γ-copper(I) bromide
functional: DFT-PBE
formation enthalpy: -0.2 eV atom⁻¹
experiment: formation enthalpy = -104.6 kJ/mol (298 K)

Cs2SnP2Se6 (P2_1/c)
functional: SCAN
V/N: 34 Å3/atom
experiment: volume = 32.97 Å³/atom (293 K, diffraction)

YNiC2 (Amm2)
functional: DFT (LDA)
lattice parameter a: 3.528 Å
b: 4.446 Å
c: 5.874 Å
experiment: a = 3.572, b = 4.507, c = 6.032 Å (single crystal, 320 K, single-crystal X-ray diffraction, on the paper's own axes)

Hg3AsS4Cl (P6_3mc)
functional: revPBE+D3
computed E_gap: 1.4 eV
experiment: optical gap = 2.41 eV (taken as an indirect gap, at room temperature, from a Tauc plot of absorption, on a single crystal)

holmium cobaltite (Pnma)
functional: rVV10
lattice parameter a: 5.535 Å
b: 7.418 Å
c: 5.160 Å
experiment: a = 5.416, b = 7.375, c = 5.144 Å (diffraction, on the paper's own axes)

La3Si2 (P4/mbm)
functional: vdW-DF2
lattice parameter a: 8.105 Å
c: 4.593 Å
experiment: a = 7.87, c = 4.5 Å

lanthanum vanadate (P2_1/c)
functional: r²SCAN0
computed E_g^dir: 6.50 eV

orthorhombic copper germanate
functional: r²SCAN+D4
remark: in its own antiferromagnetic order
magnetization M: 0.0 μ_B/atom

BaMnF4 (Cmc21)
functional: PBE0
lattice parameter a: 4.227 Å
b: 15.295 Å
c: 6.006 Å
experiment: a = 4.22, b = 15.1, c = 6 Å (255 K, diffraction, on the paper's own axes)

pyrite-type SiAs2 (Pa-3)
functional: BEEF-vdW
lattice parameter a: 6.127 Å
experiment: a = 6.023 Å (diffraction)

YRh2 (Fd-3m)
functional: DFT-PBEsol
V/N: 17 Å3/atom
experiment: volume = 17.56 Å³/atom (diffraction)

calcium tantalum oxynitride (Pmc2_1)
functional: DFT (LDA)
formation enthalpy: -2.8 eV atom⁻¹

Th3P4-type La3S4
functional: BLYP
magnetization M: 0.0 μ_B/atom

Mn2ZnAs2 (P-3m1)
functional: r²SCAN0
computed E_gap: 2.0 eV

anglesite (PbSO4) (Pnma)
functional: DFT-HSE06
computed E_gap: 5.6 eV

LiCa3OsO6 (R-3c)
functional: AM05
remark: in its own antiferromagnetic order
magnetization M: 0.0 μ_B/atom

Ba3InS4Cl (I4/mcm)
functional: HSEsol
computed E_g^dir: 3.93 eV

Heusler Co2FeGe (Fm-3m)
functional: DFT-HSE06
lattice parameter a: 5.718 Å
experiment: a = 5.738 Å

Pb4V2O4(Se2O5)(SeO3)4 (Fdd2)
functional: LAK
lattice parameter a: 12.437 Å
b: 25.285 Å
c: 13.167 Å
experiment: a = 12.215, b = 25.029, c = 13.015 Å (296 K, diffraction, on the paper's own axes)

kyawthuite (BiSbO4) (C2/c)
functional: DFT-HSE06
formation enthalpy: -1.3 eV atom⁻¹

Ba2In2Se5 (Pbca)
functional: r²SCAN+rVV10
cohesion energy: 4.10 eV atom⁻¹

pyrite cobalt disulfide
functional: HSEsol
computed E_gap: 0.0 eV
experiment: band gap = 0 eV (a metal, no gap)

rhombohedral potassium iodate
functional: r²SCAN, corrected for spin-orbit coupling
formation enthalpy: -1.0 eV atom⁻¹
experiment: KIO3 (P1): formation enthalpy = -508.4 kJ/mol (298 K)

L12 FeNi3
functional: r²SCAN+D4
B_0: 216 GPa

LiBa4Ta3O12 (P6_3mc)
functional: r²SCAN+D3
high-frequency dielectric constant: 4.34

Ta5Ge3 (I4/mcm)
functional: DFT-HSE06
lattice parameter a: 6.643 Å
c: 11.861 Å
experiment: a = 6.6, c = 12.01 Å (α, tetragonal)

zinc chromite (Fd-3m)
functional: revPBE
ε_s: 12

GdN (Fm-3m)
functional: DFT-PBEsol
V/N: 15 Å3/atom
experiment: volume = 15.62 Å³/atom (diffraction)

rock-salt rubidium iodide (Fm-3m)
functional: DFT-HSE06
formation enthalpy: -1.6 eV atom⁻¹
experiment: formation enthalpy = -80.6 kcal/mol, or -1.75 eV/atom (single crystal, 298 K)

lanthanum copper oxyselenide (P4/nmm)
functional: DFT-PBEsol
computed E_g^dir: 1.42 eV
experiment: band gap = 2.8 eV (direct)

C11b tungsten disilicide
functional: revPBE+D3
orientation-averaged shear modulus G: 217 GPa
E_iso: 504 GPa
ν_iso: 0.159
c11: 466 GPa
c12: 135 GPa
c13: 104 GPa
experiment: shear modulus = 204 GPa, Young's modulus = 468 GPa, Poisson's ratio = 0.14, C11 = 442.8 GPa, C12 = 121.7 GPa, C13 = 81 GPa

thallium vanadium sulfide (I-43m)
functional: r²SCAN+D4
lattice parameter a: 7.541 Å
experiment: a = 7.504 Å (diffraction)